With r2SCAN+D4, we obtain for CsCl-type HfRu a lattice constant a of 3.226 Å. As measured, it has a = 3.233 Å (diffraction).

Calculations on orthorhombic Cs₂ZnGe₃Se₈ [P2₁2₁2₁] with MS2 yield a computed band gap of 1.89 eV. In the lab, it shows a band gap of 2.31 eV (orthorhombic).

With vdW-DF3-opt2, we obtain for monoclinic sodium nickelate an isotropic shear modulus of 69.4 GPa, an isotropic Young's modulus of 175 GPa, an isotropic Poisson's ratio of 0.260, an elastic constant C11 of 174 GPa, an elastic constant C12 of 96.3 GPa and an elastic constant C13 of 63.0 GPa.

With r2SCAN+rVV10, we obtain for otavite (cadmium carbonate) a computed least direct gap of 4.40 eV.

With r²SCAN, we obtain for Ba3P3O10Cl [Pca21] a lattice constant a of 14.265 Å, a lattice constant b of 5.607 Å and a lattice constant c of 14.203 Å. Experiment gives it a = 14.277, b = 5.597, c = 14.159 Å (293 K, diffraction, on the paper's own axes).

Calculations on monoclinic Cs₂SnP₂Se₆ [P2₁/c] with AM05 yield a lattice constant a of 10.362 Å, a lattice constant b of 13.327 Å, a lattice constant c of 11.162 Å and a cell angle β of 94.85 degrees.

With PBE+D3, we obtain for NaCl-type barium monoxide a highest phonon at Γ with LO-TO splitting of 393 cm⁻¹ and a LO phonon at Γ of 393 cm⁻¹. Measurements on it find a zone-centre LO phonon of 425 cm⁻¹ (cubic).

Calculations on orthorhombic heptachromium tricarbide (Cr₇C₃) [Pnma] with AM05 yield a spin moment of Cr of 0.00 μB.

Calculations on cubic Co-Fe-Ga compound Co₂FeGa [Fm-3m] with HSE06+D3 yield a spin moment of Co of 1.52 μB and a spin moment of Fe of 3.18 μB.

With MS2, we obtain for hexagonal titanium diboride an isotropic shear modulus of 277 GPa, an isotropic Young's modulus of 616 GPa, an isotropic Poisson's ratio of 0.113, an elastic constant C11 of 700 GPa, an elastic constant C12 of 67.1 GPa and an elastic constant C13 of 104 GPa. Measurements on it find a shear modulus of 262.6 GPa (single crystal, 300 K, rectangular parallelepiped resonance), a Young's modulus of 550 GPa (ceramic, hot-pressed), a Poisson's ratio of 0.11 (AlB2 type), a C11 of 690 GPa (hexagonal, single crystal, 298 K), a C12 of 56.5 GPa (single crystal, 300 K, rectangular parallelepiped resonance) and a C13 of 101 GPa (hexagonal).

Calculations on orthorhombic cesium thulium cadmium telluride CsTmCdTe₃ [Cmcm] with PBEsol yield a lattice constant a of 4.413 Å, a lattice constant b of 16.792 Å and a lattice constant c of 11.545 Å. In the lab, it shows a = 4.457, b = 16.824, c = 11.696 Å (293 K, diffraction, on the paper's own axes).

With BLYP, we obtain for α-calcium fluoride (remark: of the electrons alone, at long wavelengths) a refractive index of 1.49 and a birefringence of 0.000. When it is measured, the refractive index is 1.43 (fluorite, at 1000 nm). When CaF2 (Fm-3m) is measured, the size of the birefringence is 0.0025 (evaporated film, from columnar microstructure, optic axis normal to film).

Calculations on orthorhombic LuFeO3 [Pnma] with revPBE+D3 yield a computed least direct gap of 0.65 eV. In the lab, it shows an optical gap of 2.06 eV (taking the gap as direct, at an unstated temperature, from a Tauc plot of absorbance, on a powder).

Calculations on pyrite-type osmium ditelluride with LDA yield an energy of formation of -0.11 eV per atom.

With r2SCAN+D3, we obtain for T′-neodymium cuprate an energy of formation of -2.86 eV per atom.

Calculations on Ni3Sn-type Sc₃In with r2SCANh yield a Debye temperature of 362 K. Measurements on Sc3In (P63/mmc) find a Debye temperature of 343 K (from elastic constants, sound velocity).